DFT results

compound, space group, case, theory, remark, result, experimental value
HfVS4, No. 164, -, r2SCAN+D3(BJ), -, density of states within about 0.4 eV of the Fermi level 0.394 states/eV per atom; spin polarisation near the Fermi level 88.49 %; largest spin moment on one atom 1.358 μB, -
Co3PdNi3, No. 107, "neutral vacancy on the nickel sublattice (V_{Ni}) (next to 8 Co and 4 Ni), 35-atom simulation cell", GGA-PBEsol, -, density of states within about 0.4 eV of the Fermi level 1.250 states/eV per atom; spin polarisation near the Fermi level -64.37 %; net spin moment of the cell 35.82 μB; largest spin moment on one atom 1.864 μB, -
SrNi4SbAs2, No. 123, "neutral interstitial hydrogen (H_{i}), 32-atom simulation cell", SOGGA, -, density of states within about 0.4 eV of the Fermi level 0.666 states/eV per atom, -
Mo5Al3, No. 15, "substitutional chromium on the molybdenum site (Cr_{Mo}) (14-fold site), 1 in every 20 substituted", r²SCAN, -, density of states within about 0.4 eV of the Fermi level 0.596 states/eV per atom, -
Hf5Si4, No. 92, "substitutional zirconium on the hafnium site (Zr_{Hf}) (6-fold site), 1 in every 20 substituted", HSE, -, density of states within about 0.4 eV of the Fermi level 0.407 states/eV per atom, -
YNi4In, No. 216, "neutral yttrium antisite on the indium site (Y_{In}), 24-atom simulation cell", r2SCAN+SOC, -, density of states within about 0.4 eV of the Fermi level 0.737 states/eV per atom, -
ZrRhAs, No. 62, "substitutional copper on the rhodium site (Cu_{Rh}), 25% Cu substitution", r²SCAN, -, density of states within about 0.4 eV of the Fermi level 0.430 states/eV per atom, -
Cu3SiTe4, No. 121, -, r²SCAN, -, density of states within about 0.4 eV of the Fermi level 0.440 states/eV per atom, -
Ru2Co3, No. 156, "substitutional nickel on the ruthenium site (Ni_{Ru}) (site 4 of 4), 25% Ni substitution", GGA-PBEsol, -, density of states within about 0.4 eV of the Fermi level 1.178 states/eV per atom; spin polarisation near the Fermi level -11.00 %; net spin moment of the cell 7.736 μB; largest spin moment on one atom 1.673 μB, -
6R-TaS2, No. 160, -, rVV10, -, density of states within about 0.4 eV of the Fermi level 0.548 states/eV per atom, -
angelellite (Fe4As2O11), -, -, GGA-PBEsol, "not the ground state; doubtful: the moment doesn't fit the electron count, so bands are partly filled on this k-mesh", density of states within about 0.4 eV of the Fermi level 0.477 states/eV per atom; spin polarisation near the Fermi level -49.49 %; largest spin moment on one atom 3.785 μB, "ordered moment = 3.34 μB (for Fe, neutron powder diffraction)"
V11Ir, C2/m, -, GGA-PBEsol, doubtful: it relaxed to a cell whose proportions differ from the given one's by over 8%, density of states within about 0.4 eV of the Fermi level 1.233 states/eV per atom, -
WAl5, No. 182, "substitutional lanthanum on the tungsten site (La_{W}), 12.5% La substitution", GGA-PBEsol, -, density of states within about 0.4 eV of the Fermi level 0.310 states/eV per atom, -
Ca8Ir8SO27, No. 5, -, r²SCAN, -, density of states within about 0.4 eV of the Fermi level 0.648 states/eV per atom, -
CaMgAgGa, No. 216, -, GGA-PBEsol, -, density of states within about 0.4 eV of the Fermi level 0.439 states/eV per atom, -
Mg5Au4Ge, P4/mmm, "neutral Mg vacancy (site 2 of 3), 40-atom cell", r2SCAN+SOC, -, density of states within about 0.4 eV of the Fermi level 0.270 states/eV per atom, -
hexagonal Mn3Ge, No. 194, "substitutional platinum on the germanium site (Pt_{Ge}), 1 in every 6 substituted", HSE, -, density of states within about 0.4 eV of the Fermi level 0.436 states/eV per atom; spin polarisation near the Fermi level -42.15 %; net spin moment of the cell 71.5 μB; largest spin moment on one atom 4.087 μB, -
SnPtGe, No. 216, "substitutional arsenic on the germanium site (As_{Ge}), 1 in every 8 substituted", HSE, -, density of states within about 0.4 eV of the Fermi level 0.355 states/eV per atom, -
Pb6Se5, No. 12, "substitutional bismuth on the lead site (Bi_{Pb}) (site 2 of 2), 1 in every 18 substituted", r²SCAN, "doubtful: the cells may differ in a second way, such as a distortion that only some of them made, so their differences needn't come from the stated change", density of states within about 0.4 eV of the Fermi level 0.216 states/eV per atom, -
SnGe6Si, Cm, "neutral Si vacancy (next to 4 Ge), 48-atom cell", LDA, doubtful: a label or description may not fit the structure that was computed, density of states within about 0.4 eV of the Fermi level 0.145 states/eV per atom, -
MgZr6N, No. 2, "neutral native zirconium interstitial (Zr_{i}), 24-atom simulation cell", r²SCAN, -, density of states within about 0.4 eV of the Fermi level 0.897 states/eV per atom, -
Ca2Pd3AuAl4, No. 115, "substitutional sodium on the calcium site (Na_{Ca}), 1 in every 8 substituted", TM, -, density of states within about 0.4 eV of the Fermi level 0.470 states/eV per atom, -
YZr3Al8, No. 156, "neutral vacancy on the aluminum sublattice (V_{Al}) (site 2 of 4), 36-atom simulation cell", TM, -, density of states within about 0.4 eV of the Fermi level 0.568 states/eV per atom, -
NbPd6Cu, P4/mmm, -, LDA, -, density of states within about 0.4 eV of the Fermi level 0.768 states/eV per atom, -
Mo6IrCu, No. 200, "substitutional platinum on the copper site (Pt_{Cu}), 1 in every 4 substituted", HSE, -, density of states within about 0.4 eV of the Fermi level 0.792 states/eV per atom, -
Ta5TiC5Si, No. 8, "neutral native carbon interstitial (C_{i}), 36-atom simulation cell", GGA-PBEsol, -, density of states within about 0.4 eV of the Fermi level 0.341 states/eV per atom, -
HfTiVS4Te2, No. 8, -, MS-PBEl, -, density of states within about 0.4 eV of the Fermi level 0.288 states/eV per atom; spin polarisation near the Fermi level 34.24 %; largest spin moment on one atom 1.697 μB, -
Y2Pt2Bi, No. 127, "substitutional lanthanum on the yttrium site (La_{Y}), 1 in every 12 substituted", r2SCAN+SOC, -, density of states within about 0.4 eV of the Fermi level 0.417 states/eV per atom, -
V3Te2, No. 139, -, OFR2, -, density of states within about 0.4 eV of the Fermi level 0.705 states/eV per atom, -
TiVCSi, Pmm2, -, GGA-PBEsol, -, density of states within about 0.4 eV of the Fermi level 0.647 states/eV per atom, -
Sc6IrTe2, P-62m, -, BEEF-vdW, -, density of states within about 0.4 eV of the Fermi level 1.067 states/eV per atom, -
Hf3Co4Si4, No. 71, -, OFR2, -, density of states within about 0.4 eV of the Fermi level 0.636 states/eV per atom, -